First-principles data

Within AM05, MgIn [P4/mmm] (+1% biaxial strain in the (110) plane) is found to have a volume of 23 Å3/atom. When unstrained MgIn (P4/mmm) is measured, the volume is 23.03 Å³/atom (diffraction).
Within MACE-MPA-0 (machine-learned potential), ordered Hf₀.₂₅Zr₀.₅Ti₀.₂₅Se₂ [R3m, rhombohedral] is found to have a volume of 22 Å3/atom.
Pb1 Se1 [P6₃/mmc, hexagonal] was studied in DFT (r2SCAN), where its volume equals 36 Å3/atom. Experimentally, Pb1 Se1 (Fm-3m) has a volume of 28.67 Å³/atom (298 K, diffraction).
Al1 B5 P6 [Amm2, orthorhombic] was studied in optB88-vdW, where its volume equals 18 Å3/atom.
C3 Ge1 Si4 [Cm, monoclinic] (-0.75% uniaxial strain along [010]) was studied in MACE-MPA-0 (machine-learned potential), where its volume equals 13 Å3/atom.
Ga3 O6 Y1 [R3, rhombohedral] was studied in DFT-PBE, where its volume equals 11 Å3/atom.
B20 AlPt was studied in EAM (force field), where its volume equals 15 Å3/atom.
Within MACE-MPA-0 (machine-learned potential), Cs2 I6 In1 Li1 [P4/mmm, tetragonal] (remark: doubtful: it relaxed to a cell whose proportions differ from the given one's by over 8%) is found to have a volume of 46 Å3/atom.
Ba2 Ir1 O6 Sr1 [Fm-3m, cubic] was studied in DFT-PBEsol (remark: not the ground state), where its volume equals 16 Å3/atom. In the lab, Ba2 Ir1 O6 Sr1 (R-3m) shows a volume of 15.63 Å³/atom (298 K, diffraction).
Within PET-OMat-S (machine-learned potential), ordered Sn₀.₅Si₀.₅O₂ [C2, monoclinic] (at 2 GPa) is found to have a volume of 17 Å3/atom.
Within RPBE, O2 Sn1 [P4₂/nmc, tetragonal] is found to have a volume of 12 Å3/atom. As measured, O2 Sn1 (P42/mnm) has a volume of 11.91 Å³/atom (diffraction).
Ni3Sn2Sb2 [Cm] was studied in DFT (LDA), where its volume equals 17 Å3/atom.
Within DFT-PBEsol, Fe3N4 [Fd-3m] is found to have a volume of 9 Å3/atom.
Within Stillinger-Weber (force field), ordered CdSe₀.₅Te₀.₅ [Pmn2₁, orthorhombic] is found to have a volume of 31 Å3/atom.
Within PET-MAD-S 1.6+D3(BJ) (machine-learned potential), InS [R3m] is found to have a volume of 26 Å3/atom. In the lab, InS (Pnnm) shows a volume of 23.29 Å³/atom (diffraction).
Within DFT-PBEsol, NbAs2 [C2/m] is found to have a volume of 18 Å3/atom. Measurements on it find a volume of 18.01 Å³/atom (295 K, diffraction).